According to r²SCAN, Ag8 F6 S1 (space group R3̄) (+1% (101̄0) biaxial strain) has a c-axis length of 9.985 Å, a mass per unit volume of 6.997 g/cm³, a nearest-neighbor distance averaged over all atoms of 2.209 Å, a minimum first-shell coordination distance d_min of Ag of 2.175 Å, a longest Ag bond length in the first coordination shell of 2.296 Å and a strain perpendicular to the (101̄0) plane of -1.675 %.

At the r²SCAN level, LuSb2O4Cl (space group P4/mmm) (+2.4% biaxial strain in the (100) plane) shows a c-axis length of 8.965 Å, a mass per unit volume of 6.800 g/cm³, a nearest-neighbor distance averaged over all atoms of 2.321 Å, a minimum first-shell coordination distance d_min of Sb of 2.137 Å, a longest Sb bond length in the first coordination shell of 2.178 Å and a strain perpendicular to the (100) plane of -1.742 %.

According to r²SCAN, TiMoGeC3 (space group P3m1) (remark: doubtful: two programs disagree under PBEsol) has a c-axis length of 15.66 Å.

According to r²SCAN, scandium cobalt aluminum germanide (Sc₃CoAl₃Ge₂) (space group P6̄2m) (+0.5% (101̄0) biaxial strain) has a c-axis length of 3.987 Å, a mass per unit volume of 4.585 g/cm³, a nearest-neighbor distance averaged over all atoms of 2.586 Å, a minimum first-shell coordination distance d_min of Al of 2.516 Å, a longest Al bond length in the first coordination shell of 2.667 Å and a strain perpendicular to the (101̄0) plane of -0.268 %.

At the r²SCAN level, RuSn2 (space group I4/mcm) (+0.8% biaxial strain in the (100) plane) shows a c-axis length of 5.813 Å, a mass per unit volume of 9.480 g/cm³, a nearest-neighbor distance averaged over all atoms of 2.791 Å, a minimum first-shell coordination distance d_min of Sn of 2.791 Å, a longest Sn bond length in the first coordination shell of 3.593 Å and a strain perpendicular to the (100) plane of -0.595 %. When unstrained RuSn2 (I4/mcm) is measured, a = 6.389, c = 5.693 Å (diffraction).

At the r²SCAN level, MgZnO2 (space group P4/nmm) (+1.5% uniaxial strain along [100]) shows a c-axis length of 8.421 Å, a mass per unit volume of 5.263 g/cm³, a nearest-neighbor distance averaged over all atoms of 2.094 Å, a minimum first-shell coordination distance d_min of O of 2.082 Å, a longest O bond length in the first coordination shell of 2.136 Å and a mean ε_trans of -0.363 %.

At the rev-vdW-DF2 level, lead(IV) fluoride (space group I4/mmm) (+0.5% (001) biaxial strain) (remark: doubtful) shows a c-axis length of 7.996 Å. When unstrained PbF4 (I4/mmm) is measured, a = 4.247, c = 8.028 Å.

At the r²SCAN level, the Ta-Pd compound TaPd (space group P4/nmm) (+1.6% [100] uniaxial strain) shows a c-axis length of 6.045 Å, a mass per unit volume of 14.52 g/cm³, a nearest-neighbor distance averaged over all atoms of 2.698 Å, a minimum first-shell coordination distance d_min of Ta of 2.698 Å, a longest Ta bond length in the first coordination shell of 3.340 Å and a mean ε_trans of -0.667 %.

At the r²SCAN level, AgCuGa4 (space group P4/mmm) (remark: doubtful) shows a c-axis length of 6.337 Å.

According to r²SCAN, RbNaCdF6 (space group P312) (remark: doubtful: two programs disagree under PBEsol) has a c-axis length of 5.872 Å and a mean Cd-site bond distance (CN = 6) of 2.053 Å.

At the r²SCAN level, sodium lithium gold carbide (Na₂LiAu₃C₆) (space group R32) (remark: doubtful: two programs disagree under PBEsol) shows a c-axis length of 15.54 Å and a mean interatomic distance between gold and its 2 nearest neighbouring atoms of 1.978 Å.

According to r²SCAN, WGe2 (space group I4/mmm) (+0.75% uniaxial strain along [100]) has a c-axis length of 8.171 Å, a mass per unit volume of 12.05 g/cm³, a nearest-neighbor distance averaged over all atoms of 2.669 Å, a minimum first-shell coordination distance d_min of Ge of 2.652 Å, a longest Ge bond length in the first coordination shell of 2.759 Å and a mean ε_trans of -0.168 %. In experiments on WGe2 (β, C11b MoSi2-type, I4/mmm), a = 3.32, c = 8.192 Å (high-pressure synthesised phase). In experiments on unstrained WGe2 (MoSi2 type, I4/mmm), the density is 12.1 g/cm³ (X-ray density, Ge-rich limit of homogeneity range, X-ray powder diffraction).

At the r²SCAN level, scheelite-type BaMoO4 (space group I41/a) (+1.6% uniaxial strain along [100]) shows a c-axis length of 12.70 Å, a mass per unit volume of 4.890 g/cm³, a nearest-neighbor distance averaged over all atoms of 1.933 Å, a minimum first-shell coordination distance d_min of Ba of 2.738 Å, a longest Ba bond length in the first coordination shell of 2.804 Å and a mean ε_trans of -0.610 %. Measurements on unstrained BaMoO4 (scheelite, I41/a) find a = 5.56, c = 12.76 Å and a density of 4.975 g/cm³.

According to r²SCAN, molybdenum monoboride (space group I4₁/amd) (+1.6% (100) biaxial strain) has a c-axis length of 17.24 Å, a mass per unit volume of 8.429 g/cm³, a nearest-neighbor distance averaged over all atoms of 2.099 Å, a minimum first-shell coordination distance d_min of Mo of 2.322 Å, a longest Mo bond length in the first coordination shell of 2.557 Å and a strain perpendicular to the (100) plane of -1.001 %. When unstrained MoB (α, I41/amd) is measured, the density is 8.65 g/cm³. When unstrained MoB (α, MoB type, I41/amd) is measured, a = 3.11, c = 16.97 Å.

According to r²SCAN, Ba2VO4 (space group I4/mmm) (+2% biaxial strain in the (100) plane) has a c-axis length of 13.31 Å, a mass per unit volume of 5.924 g/cm³, a nearest-neighbor distance averaged over all atoms of 2.162 Å, a minimum first-shell coordination distance d_min of V of 1.884 Å, a longest V bond length in the first coordination shell of 2.057 Å and a strain perpendicular to the (100) plane of -1.131 %.

At the r²SCAN level, sodium zinc oxide (Na₂ZnO₂) (space group R3̄m) (remark: doubtful: two programs disagree under PBEsol) shows a c-axis length of 23.46 Å.

At the r²SCAN level, Ta₂AlC MAX phase (-1.2% (101̄0) biaxial strain) shows a c-axis length of 13.76 Å, a mass per unit volume of 11.85 g/cm³, a nearest-neighbor distance averaged over all atoms of 2.329 Å, a minimum first-shell coordination distance d_min of Ta of 2.166 Å, a longest Ta bond length in the first coordination shell of 2.179 Å and a strain perpendicular to the (101̄0) plane of 0.911 %. Experiment gives unstrained Ta2AlC (MAX phase, P63/mmc) a = 3.07, c = 13.8 Å. Experiment gives unstrained Ta2AlC (P63/mmc) a density of 11.46 g/cm³.

At the r²SCAN level, α-GeTe (space group R3m) (-2.4% biaxial strain in the (10-10) plane) shows a c-axis length of 10.76 Å, a mass per unit volume of 5.972 g/cm³, a nearest-neighbor distance averaged over all atoms of 2.773 Å, a minimum first-shell coordination distance d_min of Ge of 2.773 Å and a longest Ge bond length in the first coordination shell of 3.354 Å. As measured, unstrained GeTe (R3m) has a density of 6.14 g/cm³. As measured, unstrained GeTe (rhombohedral, R3m) has a = 4.17, c = 10.66 Å.

According to PBEsol, K2LiSb (space group R3m) (remark: doubtful) has a c-axis length of 17.07 Å.

According to r²SCAN, iron cobalt germanide (Fe₂CoGe) (space group P4/mmm) (-1% (100) biaxial strain) has a c-axis length of 3.720 Å, a mass per unit volume of 8.321 g/cm³, a nearest-neighbor distance averaged over all atoms of 2.555 Å, a minimum first-shell coordination distance d_min of Fe of 2.555 Å, a longest Fe bond length in the first coordination shell of 2.606 Å and a strain perpendicular to the (100) plane of 1.154 %.

According to r²SCAN, strontium ruthenium oxide (SrRu₂O₆) (space group P3̄1m) (-1.6% (101̄0) biaxial strain) has a c-axis length of 5.026 Å, a mass per unit volume of 5.332 g/cm³, a nearest-neighbor distance averaged over all atoms of 1.985 Å, a minimum first-shell coordination distance d_min of O of 1.918 Å, a longest O bond length in the first coordination shell of 1.932 Å and a strain perpendicular to the (101̄0) plane of 1.479 %. Experimentally, unstrained SrRu2O6 (P-31m) has a = 5.206, c = 5.235 Å (295 K, powder diffraction).

According to r²SCAN, the Lu-Ru-Ni compound Lu₂RuNi₃ (space group R3̄m) (-3.6% (101̄0) biaxial strain) has a c-axis length of 12.22 Å, a mass per unit volume of 11.98 g/cm³, a nearest-neighbor distance averaged over all atoms of 2.574 Å, a minimum first-shell coordination distance d_min of Ru of 2.486 Å, a longest Ru bond length in the first coordination shell of 2.502 Å and a strain perpendicular to the (101̄0) plane of 3.931 %.

According to HSE06+D3, Cl1 H6 I1 O2 (space group R3m) (-2% (0001) biaxial strain) (remark: doubtful: two programs disagree under rVV10) has a c-axis length of 21.11 Å.

At the r²SCAN level, rubidium copper selenide (RbCu₃Se₂) (space group P3̄m1) (remark: doubtful: two programs disagree under PBEsol) shows a c-axis length of 6.778 Å.